Crystal; Space group; Method; Remark; Result; measured
In2Pd8La; P-1; PET-OMat-S (machine-learned potential); -; "Hill shear modulus 29.89 GPa; VRH-averaged elastic modulus E 82.52 GPa; polycrystalline Poisson's ratio ν (Hill average) 0.380; polycrystalline P-wave velocity 3.852 km/s; transverse sound velocity vt of the polycrystalline aggregate 1.694 km/s; Debye temperature ΘD from the average sound velocity 218.6 K"; -
CuCaBaO3; C2/m; SevenNet-l3i5 (machine-learned potential); -; "Hill shear modulus 45.23 GPa; VRH-averaged elastic modulus E 116.3 GPa; polycrystalline Poisson's ratio ν (Hill average) 0.285; polycrystalline P-wave velocity 5.334 km/s; transverse sound velocity vt of the polycrystalline aggregate 2.923 km/s; Debye temperature ΘD from the average sound velocity 392.5 K"; -
BeNa2SiSe4; I-4; PET-OMat-S (machine-learned potential); doubtful: the cell is unstable against strain in DFT; "Hill shear modulus 11.78 GPa; VRH-averaged elastic modulus E 31.62 GPa; second-order elastic constant C11 69.97 GPa; second-order elastic constant C12 22.78 GPa; second-order elastic constant C13 27.18 GPa; second-order elastic constant C33 31.13 GPa"; -
Ag2Au6InSb; C2; PET-OMat-S (machine-learned potential); -; "Hill shear modulus 11.80 GPa; VRH-averaged elastic modulus E 34.03 GPa; highest Γ-point phonon frequency of the simulation cell 132.4 cm-1; ΔH_mix relative to AgAu3Sb (C2/c) and AgAu3In (C2/c) 1.698 meV per atom; polycrystalline Poisson's ratio ν (Hill average) 0.443; polycrystalline P-wave velocity 2.837 km/s"; -
Ga2InHg3Te3I3; P31m; MACE-MPA-0+D3(BJ) (machine-learned potential); -; "Hill shear modulus 12.31 GPa; VRH-averaged elastic modulus E 31.54 GPa; highest Γ-point phonon frequency of the simulation cell 231.4 cm-1; ΔH_mix relative to HgGaTeI (P3m1) and HgInTeI (P3m1) -0.143 meV per atom; polycrystalline Poisson's ratio ν (Hill average) 0.281"; -
NiLaO6I; P312; PBEsol; -; "Hill shear modulus 49.74 GPa; VRH-averaged elastic modulus E 132.8 GPa; second-order elastic constant C11 218.5 GPa; second-order elastic constant C12 118.8 GPa; second-order elastic constant C13 93.25 GPa; second-order elastic constant C33 174.3 GPa"; -
rutile HfO2; P42/mnm; SevenNet-l3i5 (machine-learned potential); -; "Hill shear modulus 96.67 GPa; VRH-averaged elastic modulus E 252.0 GPa; second-order elastic constant C11 262.9 GPa; second-order elastic constant C12 187.8 GPa; second-order elastic constant C13 151.7 GPa; second-order elastic constant C33 444.9 GPa"; "HfO2 (P21/c): shear modulus 109.2 GPa (powder, sonic resonance at room temperature); HfO2 (phase not stated): Young's modulus 220 GPa"
BiSnIn3; P21/m; SevenNet-l3i5 (machine-learned potential); -; "Hill shear modulus 3.38 GPa; VRH-averaged elastic modulus E 9.78 GPa; polycrystalline Poisson's ratio ν (Hill average) 0.449; polycrystalline P-wave velocity 2.177 km/s; transverse sound velocity vt of the polycrystalline aggregate 0.665 km/s; Debye temperature ΘD from the average sound velocity 73.23 K"; -
CdHgZn2Te2Se2; Pm; PET-MAD-S 1.6 (machine-learned potential); -; "Hill shear modulus 18.04 GPa; VRH-averaged elastic modulus E 47.90 GPa; highest Γ-point phonon frequency of the simulation cell 197.8 cm-1; ΔH_mix relative to CdHgZn2Te4 (Pm) and CdHgZn2Se4 (Pm) 11.41 meV per atom; polycrystalline Poisson's ratio ν (Hill average) 0.328; polycrystalline P-wave velocity 3.376 km/s"; -
AlHf6N; R-3; PET-OMAD-S (machine-learned potential); -; "Hill shear modulus 47.39 GPa; VRH-averaged elastic modulus E 125.5 GPa; second-order elastic constant C11 191.3 GPa; second-order elastic constant C12 87.30 GPa; second-order elastic constant C13 73.22 GPa; second-order elastic constant C33 224.6 GPa"; -
PtSrO3; Cmcm; MACE-MPA-0 (machine-learned potential); -; "Hill shear modulus 58.19 GPa; VRH-averaged elastic modulus E 151.7 GPa; polycrystalline Poisson's ratio ν (Hill average) 0.303; polycrystalline P-wave velocity 4.911 km/s; transverse sound velocity vt of the polycrystalline aggregate 2.609 km/s; Debye temperature ΘD from the average sound velocity 370.6 K"; -
Ni6Pd6Fe2CoMn; I4mm; PET-OMat-S (machine-learned potential); -; "Hill shear modulus 73.62 GPa; VRH-averaged elastic modulus E 184.8 GPa; highest Γ-point phonon frequency of the simulation cell 254.3 cm-1; ΔH_mix relative to MnFePd3Ni3 (P4mm) and CoFePd3Ni3 (P4mm) -0.491 meV per atom; polycrystalline Poisson's ratio ν (Hill average) 0.256; polycrystalline P-wave velocity 4.784 km/s"; -